Computed values

| Crystal | Symmetry | Case | Functional | Remark | Result | experiment |
|---|---|---|---|---|---|---|
| Sr2CaBi2 | Cmc21 | - | DFT (PBEsol) | - | unit cell dimension a 5.124 Å; lattice constant b 18.98 Å; lattice parameter c 7.546 Å; density 5.732 g/cm3; average distance from each atom to its closest neighbor 3.233 Å; shortest Bi–neighbor distance in the first coordination shell 3.055 Å | - |
| Pb3P2Se6 | P-3 | - | hybrid DFT (HSE06) | - | unit cell dimension a 7.363 Å; lattice parameter c 6.761 Å; density 6.054 g/cm3; average distance from each atom to its closest neighbor 2.489 Å; shortest P–neighbor distance in the first coordination shell 2.265 Å; first-shell P bond distance (max.) 2.265 Å | - |
| C14H8S2 | P2_1/c | at 4 GPa | HSE06+D3 | - | unit cell dimension a 16.31 Å; lattice constant b 7.001 Å; lattice parameter c 7.746 Å; density 1.810 g/cm3; average distance from each atom to its closest neighbor 1.211 Å; shortest S–neighbor distance in the first coordination shell 1.705 Å | - |
| MnNiGe | P6_3/mmc | - | DFT (PBEsol) | - | unit cell dimension a 4.010 Å; lattice parameter c 5.163 Å; density 8.601 g/cm3; average distance from each atom to its closest neighbor 2.404 Å | a = 4.066, c = 5.391 Å (MnGeNi type, hexagonal) |
| SrLa2SnO6 | R3 | R3 order with 71% unlike pairs | hybrid DFT (HSE06) | doubtful: a label or description may not fit the structure that was computed | unit cell dimension a 5.987 Å; lattice parameter c 15.25 Å; density 6.107 g/cm3; average distance from each atom to its closest neighbor 2.180 Å | - |
| LiNbO3-type zinc metagermanate | R3c | at 1.5 GPa | hybrid DFT (HSE06) | - | unit cell dimension a 5.009 Å; lattice parameter c 13.02 Å; density 6.551 g/cm3; average distance from each atom to its closest neighbor 1.888 Å; shortest Zn–neighbor distance in the first coordination shell 1.981 Å; first-shell Zn bond distance (max.) 1.981 Å | - |
| C4H6I2N2Zn | Cmcm | at 2 GPa | HSE06+D3 | - | unit cell dimension a 8.288 Å; lattice constant b 10.61 Å; lattice parameter c 10.26 Å; density 2.953 g/cm3; average distance from each atom to its closest neighbor 1.356 Å; shortest N–neighbor distance in the first coordination shell 1.148 Å | C4H6I2N2Zn (Cmcm): a = 8.705, b = 11.391, c = 10.512 Å (220 K, diffraction, on the paper's own axes) |
| GaBN2 | P-6m2 | at 3 GPa | HSE06+D3 | - | unit cell dimension a 2.902 Å; lattice parameter c 6.547 Å; density 3.774 g/cm3; average distance from each atom to its closest neighbor 1.676 Å; shortest Ga–neighbor distance in the first coordination shell 1.676 Å; first-shell Ga bond distance (max.) 1.676 Å | - |
| SrCu2O3 | Pmmn | +1.6% biaxial strain in the (010) plane | DFT (PBEsol) | - | unit cell dimension a 3.985 Å; lattice constant b 11.33 Å; lattice parameter c 3.555 Å; density 5.437 g/cm3; average distance from each atom to its closest neighbor 1.996 Å; shortest O–neighbor distance in the first coordination shell 1.871 Å | - |
| WTiS2Se2 | P-6m2 | +1.2% biaxial strain in the (0001) plane | r2SCAN+D3(BJ) | - | unit cell dimension a 3.355 Å; lattice parameter c 12.40 Å; density 6.232 g/cm3; average distance from each atom to its closest neighbor 2.492 Å; shortest Ti–neighbor distance in the first coordination shell 2.443 Å; first-shell Ti bond distance (max.) 2.443 Å | - |
| BaTa4C6 | P4/mmm | +2% uniaxial strain along [110] | DFT (r2SCAN) | - | unit cell dimension a 4.282 Å; lattice parameter c 9.117 Å; density 9.275 g/cm3; average distance from each atom to its closest neighbor 2.185 Å; shortest Ba–neighbor distance in the first coordination shell 2.971 Å; first-shell Ba bond distance (max.) 3.226 Å | - |
| In4N2PAs | Pmm2 | - | DFT (r2SCAN) | - | unit cell dimension a 3.889 Å; lattice constant b 7.797 Å; lattice parameter c 5.484 Å; density 5.924 g/cm3; average distance from each atom to its closest neighbor 2.318 Å | - |
| chalcopyrite cadmium germanium arsenide | - | -1.5% biaxial strain in the (110) plane | DFT (PBEsol) | - | unit cell dimension a 5.931 Å; lattice parameter c 11.16 Å; density 5.668 g/cm3; average distance from each atom to its closest neighbor 2.472 Å; shortest As–neighbor distance in the first coordination shell 2.430 Å; first-shell As bond distance (max.) 2.615 Å | unstrained CdGeAs2 (chalcopyrite, I-42d): a = 5.943, c = 11.217 Å (298 K), density 5.612 g/cm³ (298 K, X-ray) |
| C15 ZrCr2 | Fd-3m | +3% biaxial strain in the (111) plane | DFT (r2SCAN) | - | unit cell dimension a 7.156 Å; density 7.098 g/cm3; average distance from each atom to its closest neighbor 2.609 Å; shortest Zr–neighbor distance in the first coordination shell 2.874 Å; first-shell Zr bond distance (max.) 3.134 Å; strain along the (111) plane normal -3.477 % | unstrained ZrCr2 (phase not stated): density 6.8 g/cm³; unstrained ZrCr2 (C15, Fd-3m): a = 7.205 Å |
| YCu2Al3 | P6/mmm | - | DFT (PBEsol) | - | unit cell dimension a 5.294 Å; lattice parameter c 4.008 Å; density 5.069 g/cm3; average distance from each atom to its closest neighbor 2.610 Å | - |
| La2Cu2O5 | Pbam | -0.8% biaxial strain in the (100) plane | DFT (r2SCAN) | - | unit cell dimension a 5.490 Å; lattice constant b 10.42 Å; lattice parameter c 3.863 Å; density 7.287 g/cm3; average distance from each atom to its closest neighbor 2.035 Å; shortest Cu–neighbor distance in the first coordination shell 1.903 Å | La2Cu2O5 (Pbam): a = 5.535, b = 10.449, c = 3.873 Å (10 K, diffraction, on the paper's own axes) |